First-principles data

According to HSEsol, the (100) surface plane of Ba3SiCl2 [Immm] (t_film = 4.7 Å) has a theoretical direct band gap of 0.555 eV.
At the hybrid DFT (HSE06) level, the (11-20) surface plane of Ga2Al3PAs4 [R3m] (t_film = 6.0 Å) shows a theoretical direct band gap of 1.065 eV.
In experiments on HfO2 (monoclinic, P21/c), the smallest direct gap is 5.61 eV (powder, 300 K, diffuse reflectance). According to DFT-PBEsol, anatase HfO2 [I41/amd] has a theoretical direct band gap of 4.644 eV.
According to DFT (r2SCAN), a (110) surface slab of Tl5BiTe4 (thickness t ≈ 9 Å (ordered-cell indices), Ag substitution at the outermost Tl sites) has a theoretical direct band gap of 1.250 eV.
At the DFT (r2SCAN) level, the (001) surface of BiBO3 [P21/c] (7.9 Å film) shows a theoretical direct band gap of 3.940 eV.
According to DFT-PBEsol, BaBi2O4 [R-3m] has a theoretical direct band gap of 2.511 eV.
According to HISS+SOC, the (010) surface plane of CaBi2O4 [Fdd2] (t_film = 6.0 Å) has a theoretical direct band gap of 3.620 eV.
According to DFT (r2SCAN), the (110) surface plane of GaTaO4 [C2/m] (t_film = 10.8 Å) has a theoretical direct band gap of 4.279 eV.
According to BLYP+D3, the (100) surface plane of LiCl2 [P-1] (t_film = 10.5 Å) has a theoretical direct band gap of 2.694 eV.
According to HSE06+D3, a 2D slab of La2SnI2 [P-3m1] (2L) has a theoretical direct band gap of 0.746 eV.
At the hybrid DFT (HSE06) level, the (100) surface of BaSrW2O8 [I-4m2] (11.8 Å film) shows a theoretical direct band gap of 6.195 eV.
According to N12-SX, the (100) surface plane of HgZn2S3 [Imm2] (t_film = 3.9 Å) has a theoretical direct band gap of 3.203 eV.
At the HSE12s level, the (100) surface plane of Ga2BN3 [Imm2] (t_film = 7.4 Å) shows a theoretical direct band gap of 3.216 eV.
At the hybrid DFT (HSE06) level, a (11-20) surface slab of SrGeF (thickness t ≈ 8 Å (ordered-cell indices), Si substitution at the outermost Ge sites) (remark: doubtful) shows a theoretical direct band gap of 0.813 eV.
At the evGW0@r2SCAN level, TeO3 [C2/m] shows a theoretical direct band gap of 5.684 eV.
According to DFT (r2SCAN), the (100) surface plane of Ag2ZnSiO4 [I-4] (t_film = 9.9 Å) has a theoretical direct band gap of 1.315 eV.
According to hybrid DFT (HSE06), Rb2Pt3S4 [Fmmm] has a theoretical direct band gap of 2.585 eV.
At the hybrid DFT (HSE06) level, the (100) surface plane of Rb2NbO3F [I4mm] (t_film = 6.0 Å) shows a theoretical direct band gap of 3.206 eV.
According to hybrid DFT (HSE06), the (100) surface plane of CuAsTe3 [Cmc21] (t_film = 8.5 Å) has a theoretical direct band gap of 0.823 eV.
According to hybrid DFT (HSE06), the (10-10) surface plane of Ba3Se2Po [P-3m1] (t_film = 12.3 Å) has a theoretical direct band gap of 1.947 eV.
According to HSE06+D3(BJ), a 2D slab of HfSn2S4Se2 [C2/m] (thickness 1 layer) has a theoretical direct band gap of 1.668 eV and a directionally averaged hole effective mass (harmonic mean) of 0.250 m_0.
According to hybrid DFT (HSE06), the (10-10) surface plane of Rb2LiRhBr6 [P-3m1] (t_film = 6.3 Å) has a theoretical direct band gap of 3.107 eV.
At the hybrid DFT (HSE06) level, the (010) surface plane of Sc4N2Se3 [C2/m] (t_film = 7.3 Å) shows a theoretical direct band gap of 2.416 eV.
At the HSE12 level, the (110) surface plane of Ba4SbBr5 [C2/m] (t_film = 19.0 Å) shows a theoretical direct band gap of 2.391 eV.